DFT results

At the HISS level, IrPt2Cu (space group Pmmm) shows a computed E_gap of 0.00 eV.
According to r²SCAN-L, SrHfO3 (space group Cmcm) (+3% biaxial strain in the (001) plane, other dimensions held) has a computed E_gap of 3.29 eV. When unstrained SrHfO3 (cubic perovskite, Pm-3m) is measured, the band gap is 6.1 eV.
According to GGA-PBEsol, ScInN2 (space group #59) (-1% uniaxial strain along [001]) has a computed E_gap of 1.81 eV.
According to HSE, PtIrCu2 (space group #225) has a computed E_gap of 0.00 eV.
At the HSE level, Ge2As2Te5 (space group #164) shows a computed E_gap of 0.54 eV.
At the rev-vdW-DF2 level, WCo2 (space group Immm) shows a computed E_gap of 0.00 eV.
At the HSE level, RuO2 (space group #136) (+1% uniaxial strain along [100]) shows a computed E_gap of 0.00 eV. Experiment gives unstrained RuO2 (rutile, P42/mnm) a band gap of 0 eV (metallic, no gap).
According to HSE, Ti2Ru3RhAl2 (space group #123) has a computed E_gap of 0.00 eV.
According to GGA-PBEsol, B20 PtAl (space group #198) (+3.6% uniaxial strain along [111]) has a computed E_gap of 0.00 eV. Measurements on unstrained PtAl (P213) find a band gap of 0 eV (a metal, no gap).
According to HSE, Au3Al2 (space group I4/mmm) has a computed E_gap of 0.00 eV.
According to HSE, Ra2CdSeO6 (space group #225) (on the lattice of Ra2ZnSeO6) has a computed E_gap of 1.94 eV.
According to HSE, PbSn4Te5 (space group #166) has a computed E_gap of 0.41 eV.
According to N12, HfTiWC2 (space group #160) has a computed E_gap of 0.00 eV.
According to HSE, TiIn (space group #123) (on the lattice of MnIn) has a computed E_gap of 0.00 eV.
At the vdW-DF3-opt2 level, ZnNiSb2 (space group #164) (on the lattice of AuNiSb2) shows a computed E_gap of 0.00 eV.
At the SCAN+rVV10 level, Mg2BN2Cl (space group #15) (on the lattice of Mg2BN2Br) shows a computed E_gap of 3.82 eV.
At the HSE12s level, BeZn4SSe4 (space group #160) shows a computed E_gap of 2.88 eV.
At the DFT-LDA level, La2PtGa3 (space group #44) shows a computed E_gap of 0.00 eV.
At the HSE06+D3(BJ) level, Al4S4BrClI2 (space group #1) shows a computed E_gap of 2.80 eV.
At the HSE level, MgMoSe4 (space group #13) shows a computed E_gap of 0.00 eV.
According to HISS, LaCu4Pd (space group F-43m) (on the lattice of LaPt4Pd) has a computed E_gap of 0.00 eV.
According to HSE12s+SOC, LaScRhSi2 (space group #119) has a computed E_gap of 0.00 eV.
According to LDA+SOC, ZrAu5Sb (space group #123) has a computed E_gap of 0.00 eV.
At the HSE level, Ba4Y3LuO10 (space group Cm) shows a computed E_gap of 4.15 eV.